TiGe (space group F4̄3m) was studied in DFT-HSE06, where its calculated smallest direct gap equals 0.665 eV.
Within DFT-PBEsol, spinel Sn₃N₄ (P = 3 GPa) is found to have a mean atomic volume of 12.9 Å³ per atom.
WP (space group P6̄m2) was studied in DFT-PBE, where its elastic stiffness coefficient c13 equals 171.1 GPa, its elastic stiffness coefficient c33 equals 522.4 GPa, its elastic stiffness coefficient c44 equals 178.7 GPa, its Hill-averaged Poisson ratio equals 0.251, its polycrystalline P-wave velocity equals 5.958 km/s and its transverse wave speed cT in a polycrystalline solid equals 3.433 km/s.
Within r2SCAN+SOC, Cu3Au-type PtCu₃ (remark: doubtful) is found to have a density of states at the Fermi level of 0.443 states/eV per atom and a Fermi velocity averaged over the Fermi surface of 5.798 10⁵ m/s.
Within DFT-PBE, Mn₂SbPb (space group P6̄m2) ((0001) in-plane biaxial strain of +2%, no out-of-plane cell relaxation) (remark: doubtful) is found to have an E_strained − E_unstrained of 5.795 meV per atom.
Within EAM (force field), B2 MgAg (uniaxial strain ε = -1.5% along [110]) is found to have a lowest Γ-point phonon frequency excluding acoustic modes (imaginary reported as negative) of 223.4 cm^-1.
Within GLLB-SC, ordered GaP₀.₅As₀.₂₅Sb₀.₂₅ (space group Pmm2) (remark: doubtful) is found to have a reciprocal of the direction-averaged inverse hole effective mass of 0.122 m_0.
Ti5SSe5Te4 (space group P3m1) was studied in DFT-PBE (remark: doubtful: it includes the strain energy of another functional's geometry), where its ΔHf equals -0.98 eV per atom.
Within SevenNet-0+D3(BJ) (machine-learned potential), Si₂As₂O (space group Cmc2₁) (remark: doubtful: it relaxed to a cell whose proportions differ from the given one's by over 8%) is found to have a mean atomic volume of 20.2 Å³ per atom.
Cu3TaTe3Se (space group R3m) (+1.2% biaxial strain in the (10-10) plane) was studied in PET-OMat-S+D3(BJ) (machine-learned potential), where its mean atomic volume equals 24.2 Å³ per atom.
HfCrSb₂ (space group P3̄m1) was studied in WC, where its total magnetic moment per atom equals 0.00 μB/atom.
Within DFT-PBEsol, KLaTi₂O₆ (space group P4/mmm) (applied [100]–[001] shear of +3.6%) (remark: without LO-TO splitting) is found to have a top zone-centre optical mode of 736 cm^-1.
As measured, unstrained VRu (CsCl type, Pm-3m) has a band gap of 0 eV (a metal, no gap). Within DFT-PBE, B2 VRu ((001) biaxial strain, ε = +1%) is found to have a calculated Eg of 0.00 eV.
Within DFT-PBE, TiFe₃O₆ (space group R3) is found to have a mass per unit volume of 4.975 g cm⁻³, a ⟨dNN⟩ of 1.919 Å, a cell parameter a of 5.078 Å, a unit-cell edge length c of 13.96 Å and a Fe-site bond length averaged over the 6 nearest neighbours of 2.069 Å.
Within DFT (LDA), Ge₂SiN₄ (space group Cc) (uniaxial strain ε = -1% along [010]) (remark: doubtful) is found to have a reciprocal of the direction-averaged inverse hole effective mass of 1.369 m_0.
In experiments on LiMnO2 (Pmmn) at ambient pressure, the volume is 9.23 Å³/atom (diffraction). LiMnO₂ (space group P2/c) (P = 6 GPa) was studied in CHGNet 0.3.0 (machine-learned potential), where its mean atomic volume equals 9.0 Å³ per atom.
Within DFT-HSE06, BaTiO2S (space group Pm) (-0.8% uniaxial strain along [010]) is found to have a calculated Eg of 2.78 eV.
Sr₂TiNbO₆ (space group P4/mmm) was studied in rSCAN, where its density of states within about 0.2 eV of the Fermi energy equals 0.203 states/eV per atom.
Within PET-MAD-S 1.6 (machine-learned potential), CuCoOSe (space group R3m) is found to have an elastic stiffness coefficient c44 of 15.82 GPa, a Hill-averaged Poisson ratio of 0.359, a polycrystalline P-wave velocity of 5.153 km/s, a transverse wave speed cT in a polycrystalline solid of 2.413 km/s and a Debye characteristic temperature from elastic data of 336.1 K.
bcc Nb ((001) biaxial strain, ε = -1%) was studied in DFT-PBE, where its density of states within about 0.2 eV of the Fermi energy equals 1.539 states/eV per atom, its Fermi velocity averaged over the Fermi surface equals 5.518 10⁵ m/s, its E_strained − E_unstrained equals 2.231 meV per atom and its mean biaxial stress (tension positive) equals -2.276 GPa.
Within PET-OMat-S (machine-learned potential), Mg₂CeLa (space group Fm3̄m) ((001) biaxial strain, ε = -0.5%) is found to have a mean atomic volume of 29.8 Å³ per atom.
ordered InAs₀.₇₅Sb₀.₂₅ (space group P3m1) was studied in LAK (remark: doubtful: it includes the strain energy of another functional's geometry), where its ΔHf equals -0.39 eV per atom.
La4Os4Fe2O19 (space group I222) was studied in DFT-r2SCAN, where its total magnetic moment per atom equals 0.28 μB/atom.
Within PBE+D3(BJ), MoSSe (space group P3̄m1) is found to have a mean atomic volume of 18.5 Å³ per atom.